Q: What does PET-OMat-S (machine-learned potential) give for MnWB<sub>4</sub> (space group Immm, no. 71) (remark: without LO-TO splitting)?
A: The highest zone-center phonon is 859 cm-1.

Q: What does DFT-PBEsol give for V2CoSi2 (space group Immm) (remark: without LO-TO splitting)?
A: The highest zone-center phonon is 554 cm-1.

Q: What does DFT (LDA) give for Pb<sub>2</sub>C (space group I-4m2, no. 119) (remark: without LO-TO splitting)?
A: The highest zone-center phonon is 563 cm-1.

Q: What does B3LYP give for RbCl<sub>2</sub>F (space group P4/mmm, no. 123) (uniaxially strained by +0.5% along [100]) (remark: without LO-TO splitting)?
A: The highest zone-center phonon is 465 cm-1.

Task: estimate the HISS result for MgCu<sub>2</sub>Ga (space group P4/mmm, no. 123) ([100], [001] shear strain component = +1.2%) (remark: without LO-TO splitting).
Answer: highest zone-center phonon 294 cm-1

Task: estimate the DFT-PBEsol result for pyrite-type PtP2 (space group Pa-3) (remark: without LO-TO splitting).
Answer: highest zone-center phonon 494 cm-1

Q: What does HSEsol give for Na2GeN2 (space group I4/mmm) (+0.75% biaxial strain in the (100) plane) (remark: without LO-TO splitting)?
A: The highest zone-center phonon is 1003 cm-1.

Q: What does DFT-HSE06 give for Fe2AlSi2 (space group P-3m1) (remark: without LO-TO splitting)?
A: The highest zone-center phonon is 446 cm-1.

Task: estimate the DFT-PBEsol result for Sn<sub>3</sub>Si<sub>6</sub>C (space group Imm2, no. 44) (ε<sub>biax</sub> = +2% in the (001) plane) (remark: without LO-TO splitting).
Answer: highest zone-center phonon 467 cm-1

Q: What does DFT-r2SCAN give for AlBN<sub>2</sub> (space group R3m, no. 160) (uniaxially strained by -1.5% along [0001]) (remark: without LO-TO splitting)?
A: The highest zone-center phonon is 1191 cm-1.

Task: estimate the DFT-PBEsol result for ordered GaP<sub>0.75</sub>As<sub>0.25</sub> (space group P3m1, no. 156) (remark: without LO-TO splitting).
Answer: highest zone-center phonon 374 cm-1

Task: estimate the DFT-PBEsol result for Ru<sub>2</sub>Pt<sub>3</sub> (space group R-3m, no. 166) (remark: without LO-TO splitting).
Answer: highest zone-center phonon 272 cm-1

Q: What does rVV10 give for SeP2O6F2 (space group P-3) (remark: without LO-TO splitting)?
A: The highest zone-center phonon is 995 cm-1.

Task: estimate the N12 result for ordered CdS<sub>0.75</sub>Te<sub>0.25</sub> (space group Cm, no. 8) (remark: without LO-TO splitting).
Answer: highest zone-center phonon 272 cm-1

Task: estimate the MACE-MPA-0 (machine-learned potential) result for W<sub>2</sub>Ta (space group Cmcm, no. 63) (keeping the W<sub>2</sub>Mo lattice) (remark: without LO-TO splitting).
Answer: highest zone-center phonon 232 cm-1

Task: estimate the rVV10 result for LaInSe<sub>2</sub> (space group R3m, no. 160) (remark: without LO-TO splitting).
Answer: highest zone-center phonon 147 cm-1

Q: What does DFT-r2SCAN give for Al6N5P (space group P31m) (remark: without LO-TO splitting)?
A: The highest zone-center phonon is 735 cm-1.

Task: estimate the HISS result for MnAl (space group P4/mmm) (at 15 GPa) (remark: doubtful: the cells may differ in a second way, such as a distortion that only some of them made, so their differences needn't come from the stated change; without LO-TO splitting).
Answer: highest zone-center phonon 343 cm-1

Task: estimate the DFT-PBEsol result for NbTiPd<sub>2</sub>Cu<sub>2</sub>Al<sub>2</sub> (space group P-4m2, no. 115) (remark: without LO-TO splitting).
Answer: highest zone-center phonon 305 cm-1

Q: What does DFT-PBEsol give for Be<sub>2</sub>Zn<sub>3</sub>S<sub>2</sub>Te<sub>3</sub> (space group R3m, no. 160) (remark: without LO-TO splitting)?
A: The highest zone-center phonon is 506 cm-1.

Q: What does DFT-r2SCAN give for zinc blende cadmium(II) telluride (space group F-43m, no. 216) (ε<sub>biax</sub> = -2% in the (110) plane) (remark: without LO-TO splitting)?
A: The highest zone-center phonon is 142 cm-1.
In experiments on unstrained CdTe (F-43m), the highest zone-centre phonon is 141 cm⁻¹ (Raman scattering).

Q: What does DFT (LDA) give for SnCdTe<sub>2</sub> (space group P3m1, no. 156) (remark: without LO-TO splitting)?
A: The highest zone-center phonon is 177 cm-1.

Q: What does DFT-PBEsol give for CsKSn<sub>2</sub>O<sub>3</sub> (space group C2, no. 5) (keeping the CsKPb<sub>2</sub>O<sub>3</sub> lattice) (remark: without LO-TO splitting)?
A: The highest zone-center phonon is 634 cm-1.

Q: What does DFT-HSE06 give for FrRbTiCl<sub>6</sub> (space group F-43m, no. 216) (remark: without LO-TO splitting)?
A: The highest zone-center phonon is 328 cm-1.

Task: estimate the DFT-PBEsol result for CdZn<sub>4</sub>S<sub>4</sub>Se (space group I-4m2, no. 119) (remark: without LO-TO splitting).
Answer: highest zone-center phonon 320 cm-1

Task: estimate the DFT-PBEsol result for TaZnAl (space group P4/nmm, no. 129) (remark: without LO-TO splitting).
Answer: highest zone-center phonon 302 cm-1

Q: What does DFT-PBEsol give for Ti<sub>2</sub>ZrVGe<sub>2</sub> (space group P-4m2, no. 115) (-1.5% biaxial (001) strain at constant perpendicular cell length) (remark: without LO-TO splitting)?
A: The highest zone-center phonon is 331 cm-1.

Q: What does DFT-r2SCAN give for Ru3As7P5 (space group P1) (remark: without LO-TO splitting)?
A: The highest zone-center phonon is 427 cm-1.

Q: What does DFT-HSE06 give for BeHg<sub>3</sub>TeS<sub>3</sub> (space group R3m, no. 160) (remark: without LO-TO splitting)?
A: The highest zone-center phonon is 499 cm-1.

Q: What does r2SCAN+D3(BJ) give for Li<sub>2</sub>RaSiS<sub>4</sub> (space group I-42m, no. 121) (remark: without LO-TO splitting)?
A: The highest zone-center phonon is 512 cm-1.

Task: estimate the DFT-PBEsol result for CuCrSe2 (space group R3m) (remark: without LO-TO splitting).
Answer: highest zone-center phonon 280 cm-1

Task: estimate the Stillinger-Weber (force field) result for CdHgZn<sub>2</sub>Se<sub>4</sub> (space group Cm, no. 8) (remark: without LO-TO splitting).
Answer: highest zone-center phonon 315 cm-1